Computed values

CNTaZr in P3m1 | PET-OMat-S (machine-learned potential) | bulk modulus B0 257 GPa
RuSiZr₂ in P6₃/mmc | PET-MAD-S 1.6 (machine-learned potential) | bulk modulus B0 128 GPa
AsGaPTl in R3m | PET-OMAD-S (machine-learned potential) | bulk modulus B0 58 GPa
SrSi2 in R-3m | PBEsol | bulk modulus B0 60 GPa [expt.: SrSi2 (SrSi2 type, P4332): bulk modulus 50.3 GPa]
Ni2TlS2 in I4/mmm | PBEsol | bulk modulus B0 57 GPa
AuCaSb in P6₃/mmc | PBEsol | bulk modulus B0 59 GPa
B₂NP in P4̄m2 | GFN1-xTB (tight binding) | bulk modulus B0 241 GPa
xenotime O₄PY in I4₁/amd | PBEsol | bulk modulus B0 147 GPa [expt.: bulk modulus 149 GPa (zircon, 300 K, synchrotron powder XRD)]
Ba2CaN2 in I4/mmm | PET-OMat-S (machine-learned potential) | bulk modulus B0 39 GPa
InN₃Sc₂ in I4/mmm | PBEsol | bulk modulus B0 199 GPa
zinc-blende InP in F-43m | PBEsol | bulk modulus B0 67 GPa [expt.: bulk modulus 72.7 GPa]
wurtzite SeZn in P6₃mc | PBEsol | bulk modulus B0 66 GPa [expt.: SeZn (F-43m): bulk modulus 62.4 GPa]
BGaP₂ in P4̄m2 | PET-OMat-S (machine-learned potential) | bulk modulus B0 110 GPa
ordered Ge₀.₇₅Sn₀.₂₅ in P4̄m2 | PBEsol | bulk modulus B0 59 GPa
alpha-H₂Mg, uniaxial strain ∥ [110]: -0.5% | PBEsol | bulk modulus B0 52 GPa [expt.: unstrained H2Mg (TiO2 type, P42/mnm): bulk modulus 45 GPa]
AlIn₂N₃ in P3m1 | PBEsol | bulk modulus B0 152 GPa
CuRhTi₂ in P4mm | PBEsol | bulk modulus B0 166 GPa
LaY3S4 in Pm-3m | PET-OMAD-S (machine-learned potential) | bulk modulus B0 93 GPa
N₂ScZr in Pmmn, (2+2) SL | PET-OMat-S (machine-learned potential) | bulk modulus B0 215 GPa
CSi7 in P-4m2 | PBEsol | bulk modulus B0 108 GPa
zinc-blende BP | PBEsol | bulk modulus B0 169 GPa [expt.: bulk modulus 169 GPa]
rock-salt YAs in Fm-3m | PET-OMAD-S (machine-learned potential) | bulk modulus B0 85 GPa
AgPS₄Zn in I4̄ | PET-OMat-S+D3(BJ) (machine-learned potential) | bulk modulus B0 39 GPa
LaPb₂Sn in P4/mmm | WC | bulk modulus B0 57 GPa
zinc-blende CdS in F4̄3m, at 2 gigapascals | PBEsol | bulk modulus B0 71 GPa [expt.: CdS (greenockite, P63mc) at ambient pressure: bulk modulus 62.7 GPa (single crystal, 298 K, adiabatic)]
MgZn in Pmma | PBEsol | bulk modulus B0 57 GPa
AlNbRhRu in P4mm | PET-OMat-S (machine-learned potential) | bulk modulus B0 206 GPa
Au₂Na in Fd3̄m | PET-OMAD-S (machine-learned potential) | bulk modulus B0 83 GPa
ordered AlAs₀.₅P₀.₅ in P4̄m2 | PBEsol | bulk modulus B0 79 GPa
LiGa2 in Fm-3m | PBE | bulk modulus B0 35 GPa
GaRe₃ in Pm3̄n | PET-OMAD-S (machine-learned potential) | bulk modulus B0 293 GPa
BeZnS2 in P3m1 | PET-OMAD-S (machine-learned potential) | bulk modulus B0 85 GPa